Simulation summary

CsSbTe2 (space group R3m, rhombohedral) | DFT (PBEsol) | volume 38.2 A^3/atom
Ti-Zn-Al compound Ti5ZnAl4 (space group P4/mmm, tetragonal) | DFT (PBEsol) | volume 15.6 A^3/atom
Ti3MoSi2Ge2 (space group Pmm2, orthorhombic) | DFT (PBEsol) | volume 15.1 A^3/atom
LaIr2B2N (space group I4/mmm, tetragonal), +1.6% [001] uniaxial strain | HSE06 hybrid DFT | volume 12.7 A^3/atom
V2SiSb3 (space group P-4m2, tetragonal) | SevenNet-l3i5 (machine-learned potential) | volume 18.7 A^3/atom
Ti-Mo compound TiMo3 (space group Fm-3m, cubic) | HSE06 hybrid DFT | volume 15.3 A^3/atom
Hf-Ta-Nb-Ir compound HfTaNbIr (space group F-43m, cubic) | optB88-vdW | volume 17.5 A^3/atom
vanadium sulfide VS2 (space group R-3m, rhombohedral), -0.8% isotropic strain within the (0001) plane | rVV10 | volume 17.7 A^3/atom
La-Ir-Pd compound La2Ir2Pd (space group C2/m, monoclinic) | r2SCAN meta-GGA | volume 21.9 A^3/atom
FeB-type MnB (space group Pnma, orthorhombic), -2% isotropic strain within the (100) plane | r2SCAN meta-GGA | volume 8.1 A^3/atom [experimental value: unstrained MnB (Pnma): volume = 8.59 Å³/atom (300 K, diffraction)]
HAlO2 (space group R3m, rhombohedral) | SCAN+rVV10 | volume 7.7 A^3/atom [experimental value: HAlO2 (Pnma): volume = 7.38 Å³/atom (diffraction)]
SnSi4Ge2C (space group Pm), +1% biaxial strain in the (001) plane | optPBE-vdW | volume 20.5 A^3/atom
P2S (space group C2/m) | HSE06+D3(BJ) | volume 20.3 A^3/atom
SnGe4Si (space group Imm2, orthorhombic) | DFT (PBEsol) | volume 24.2 A^3/atom
Ti-Ga-Al compound TiGaAl2 (space group I4/mmm, tetragonal) | r2SCAN meta-GGA | volume 15.6 A^3/atom
NiSn2 (space group Fm-3m) | r2SCAN meta-GGA | volume 20.1 A^3/atom
ZrTi3P2Se4 (space group Pm, monoclinic) | rVV10 | volume 20.5 A^3/atom
Nb-Au-Al compound NbAuAl2 (space group P4/mmm, tetragonal) | r2SCAN meta-GGA | volume 16.3 A^3/atom
Mg5OSe4 (space group I-4m2, tetragonal) | HSE06 hybrid DFT | volume 22.1 A^3/atom
yttrium hafnium zirconium nitride Y4HfZrN6 (space group C2/m, monoclinic), -3.6% isotropic strain within the (001) plane | DFT (PBEsol) | volume 12.5 A^3/atom
GaAlPAs (space group R3m, rhombohedral), -2% [0001] uniaxial strain | DFT (PBEsol) | volume 21.2 A^3/atom
Ni-Cu-Al compound NiCu2Al3 (space group P-3m1, trigonal) | PET-OMat-S (machine-learned potential) | volume 12.7 A^3/atom
AlB2N3 (space group P3m1, trigonal), -0.5% [11-20] uniaxial strain | optPBE-vdW | volume 7.5 A^3/atom
SrPd2In5 (space group Immm) | r2SCAN meta-GGA | volume 23.6 A^3/atom